DFT results

chalcopyrite CdSnP2 in I-42d, Bi substituting for Cd, 1 in 8
functional: LDA
remark: doubtful: it includes the strain energy of another functional's geometry
substitution energy: 2.10 eV

NaMgLaWO6 in C2/m, Sr substituting for Na, 1 in 4
functional: r²SCAN
total spin magnetic moment of the cell: 1 Bohr magnetons
maximum spin magnetic moment on a single atom: 0.173 Bohr magnetons

SbAsSSe<sub>2</sub> in Cm, #8
functional: r²SCAN+D3(BJ)
mean bond length at the Sb site for 6-fold coordination: 2.815 angstrom
mean bond length at the As site for 6-fold coordination: 2.732 angstrom

Y2RhSn in P21/m
functional: PET-MAD-S 1.6 (machine-learned potential)
formation energy: -0.87 eV per atom

ScMn<sub>6</sub>Sn<sub>6</sub> in P6/mmm, #191
functional: PBEsol
maximum spin magnetic moment on a single atom: 2.265 Bohr magnetons
observed: ordered moment = 2.19 μB (for Mn, 2 K, neutron diffraction)

Ti<sub>8</sub>N<sub>3</sub>O in C2/m, #12, neutral native Ti interstitial (Ti<sub>i</sub>), 36-atom supercell, referenced to the pure elements
functional: r²SCAN
remark: doubtful
defect formation energy: 5.12 eV

MgSc<sub>2</sub>Fe(110) surface in P4/mmm, #123, film 6.6 angstroms in thickness
functional: PBEsol
surface energy: 1.51 J m-2

PtCaH4, (001) slab, about 10 Å thick (on the ordered crystal's own axes), with Br for the outermost H
functional: PBEsol
density of states within about 0.2 eV of the Fermi energy: 0.212 states/eV per atom

NiIn<sub>3</sub> in P4<sub>2</sub>/mnm, #136, In-site Pb (Pb<sub>In</sub>) (6-fold site), 1 of 24 replaced
functional: r²SCAN+SOC
density of states within about 0.4 eV of the Fermi energy: 0.470 states/eV per atom

Mo3ReS4Se4 in No. 25, neutral Se_Mo center (site 3 of 3), 24-atom cell
functional: rVV10
density of states within about 0.4 eV of the Fermi energy: 0.423 states/eV per atom

ordered Ga<sub>0.625</sub>Al<sub>0.375</sub>P<sub>0.375</sub>As<sub>0.625</sub> in P3m1, #156
functional: r²SCANh
calculated widest DOS gap near the Fermi level E<sub>F</sub>: 1.794 eV
calculated energy gap between occupied and unoccupied states: 1.794 eV

dimagnesium silicate in Fd-3m, #227, Si-site Cu (Cu<sub>Si</sub>), 1 of 8 replaced
functional: LDA+U
total spin magnetic moment of the cell: 3 Bohr magnetons
maximum spin magnetic moment on a single atom: 0.890 Bohr magnetons

Cs<sub>3</sub>FeBr<sub>5</sub> in I4/mcm, #140, Br-site Te (Te<sub>Br</sub>) (next to 1 Fe), 1 of 20 replaced
functional: r²SCAN
total spin magnetic moment of the cell: 17 Bohr magnetons
maximum spin magnetic moment on a single atom: 3.708 Bohr magnetons

Ba<sub>4</sub>IrRh<sub>3</sub>Sb<sub>4</sub>F<sub>4</sub> in I-42m, #121
functional: PBEsol
volume per atom: 22.0 A^3/atom

Cu<sub>3</sub>BiO<sub>4</sub> in Pm-3n, #223, neutral H interstitial (H<sub>i</sub>), 32-atom supercell, referenced to the pure elements
functional: r²SCAN
defect formation energy: 0.28 eV

MoCoNi<sub>2</sub>(001) surface in Cmcm, #63, film 6.2 angstroms in thickness
functional: PBEsol
density of states within about 0.2 eV of the Fermi energy: 0.832 states/eV per atom